Computed values

Formula	Space group	Case	Method	Remark	Result	measured
BaCo2O8P2	P-3, trigonal	-	r2SCAN+U	-	theoretical density 3.69 g/cm^3; decomposition energy ΔE_d (compound minus competing phases) 24 meV/atom	-
SrPbKr2F6	Fm-3m	-	r2SCAN	-	heat of formation -2.31 eV/atom	-
MnO6V5	C2/m, monoclinic	-	r2SCAN+U	-	magnetic moment per atom 0.17 μB/atom	-
scheelite-type BaMoO4	I41/a, tetragonal	-	PET-OMat, harmonic (on a structure that the potential relaxed and DFT didn't)	-	MLIP-predicted lowest ω_opt(Γ) (< 0 if imaginary) 75 cm-1; ML-potential frequency of the top Gamma-point phonon excluding the LO shift 823 cm-1; lowest cell-doubling zone-boundary phonon frequency (MLIP, imaginary modes shown as negative) 47 cm-1; MLIP minimum phonon frequency ω_min (negative if imaginary, otherwise 0) 0 cm-1; maximum phonon frequency (machine-learning potential) 842 cm-1; mean phonon frequency ⟨ω⟩ (MLIP) 317 cm-1	highest zone-centre phonon = 892 cm⁻¹ (spontaneous Raman)
BCeNi4	P6/mmm, hexagonal	-	r2SCAN	-	shear modulus G 77.1 GPa; E 202 GPa	-
rutile F2Mn	-	-	r2SCAN+U+rVV10	-	theoretical density 3.94 g/cm^3; decomposition energy ΔE_d (compound minus competing phases) -218 meV/atom	density = 3.924 g/cm³ (rutile, 293 K, X-ray)
AsCuLi2	F-43m, cubic	-	r2SCAN+rVV10	-	calculated band gap 0.98 eV	-
BiRbS4Si	P21/c, monoclinic	-	r2SCAN+rVV10	-	heat of formation -0.94 eV/atom	-
LaO3Pd	R-3c, rhombohedral	-	r2SCAN	the magnetic order is undecided	magnetic moment per atom 0.05 μB/atom	-
HfO2	P21212, orthorhombic	-	r2SCAN	-	magnetic moment per atom 0.00 μB/atom	-
BCoFe	P4/mbm, tetragonal	-	r2SCAN	-	largest atom-resolved magnetic moment 2.47 μ_B; net magnetization 1.64 T; unsigned degree of spin polarisation at E_F 70 %; lowest energy among non-FM spin configurations, referenced to FM 117 meV per magnetic atom	-
HfSnY	Pnma, orthorhombic	-	r2SCAN	-	magnetic moment per atom 0.42 μB/atom	-
LiIrTe2	P-3m1	-	r2SCAN	-	volume per atom 22.1 Å³ per atom	-
CdO7P2Rb2	P21/c, monoclinic	-	r2SCAN+rVV10	-	heat of formation -2.35 eV/atom	-
AsCdPSi	I212121, orthorhombic	-	r2SCAN	-	magnetic moment per atom 0.00 μB/atom	-
CuF4Li	P21/c, monoclinic	-	HSE06	-	calculated band gap 3.28 eV	-
RbCuS	P63/mmc	-	r2SCAN	-	theoretical density 4.30 g/cm^3; decomposition energy ΔE_d (compound minus competing phases) 74 meV/atom; cohesion energy 3.34 eV/atom	-
CoSbSe	Pmn21, orthorhombic	-	r2SCAN	-	magnetic moment per atom 0.00 μB/atom	-
Ag4GdIn2	I4/mmm, tetragonal	-	r2SCAN	-	magnetic moment per atom 0.00 μB/atom	-
GaPd2Sn	P63/mmc, hexagonal	-	the RPA on formation and cohesion (on PBEsol's orbitals)	from white Sn	RPA energy of formation ΔE_f -0.61 eV/atom	-
Ni5Rh4Pt	I41/a	-	r2SCAN	-	volume per atom 12.6 Å³ per atom	-
H2Mn3Na4S6	Cm, monoclinic	-	r2SCAN	-	magnetic moment per atom 0.33 μB/atom	-
CeCu2In	Fm-3m, cubic	-	PBE	-	shear modulus G 37.9 GPa; E 98 GPa	-
Al2BeS4	I-42m, tetragonal	-	PBE	-	magnetic moment per atom 0.00 μB/atom	-
CsKKr4Te	P-6m2	-	r2SCAN	-	volume per atom 44.8 Å³ per atom	-
BrF6Rb	Fm-3m, cubic	-	PBE0	-	heat of formation -1.42 eV/atom	-
MgCoNi	Cmcm	-	r2SCAN	-	magnetic moment per atom 0.70 μB/atom	-
B4Os2Re3V3	Pm, monoclinic	-	r2SCAN	-	magnetic moment per atom 0.00 μB/atom	-
CN6O20Pr10Si6	P1, triclinic	U: 5, valence: 3	r2SCAN+U, with Pr³⁺ and U = 5 eV	-	r2SCAN+U energy of the highest occupied 4f state -2.6 eV; energy position of the first unoccupied 4f state from r²SCAN+U 2.9 eV	-
Al3SiY	P3m1, trigonal	-	PBE	-	volume per atom 21.2 Å³ per atom	-
RbFeF4	I41/a	-	r2SCAN+U	-	magnetic moment per atom 0.00 μB/atom	-
F6NaP	P-31c, trigonal	-	HSE06	-	calculated E_g^dir 10.10 eV	-